First-principles data

trigonal SrGaSnH [P3m1, #156] / PET-OMAD-S (machine-learned potential) / volume per atom 21.2 Å^3/atom [observed: volume 22.59 Å³/atom (diffraction)]
rhombohedral aluminium fluoride, at p = 10 GPa / DFT-PBEsol / wavenumber of the lowest-lying optical phonon at the Brillouin zone centre (negative if imaginary) 207.2 cm^-1 / lattice thermal conductivity (κxx + κyy + κzz)/3 at room temperature 26.81 W/m-K / lattice thermal conductivity perpendicular to the c axis at room temperature 22.43 W/m-K / κL,c(300 K) 35.58 W/m-K / isotopically pure lattice thermal conductivity κ_pure at room temperature, averaged over x, y and z 26.81 W/m-K [observed: AlF3 (phase not stated): thermal conductivity 0.31 W/(m K) (cross-plane, 0.194-0.544 um film on sapphire)]
tetragonal TiSiC2 [P-4m2, #115] / PET-OMat-S (machine-learned potential) / stiffness matrix element C44 29.58 GPa / Voigt-Reuss-Hill Poisson ratio ν_VRH 0.369 / vL (polycrystal) 8.293 km s⁻¹ / aggregate shear-wave velocity VS 3.777 km s⁻¹ / elastic Debye temperature θD 554.2 K
LuIn3 [Pm-3m] / DFT-PBEsol / density ρ 9.314 g/cm³ / avg. NN distance rNN 3.199 angstrom / unit-cell edge length a 4.524 angstrom / Lu-site bond length averaged over the 12 nearest neighbours 3.199 angstrom [observed: a = 4.553 Å (diffraction)]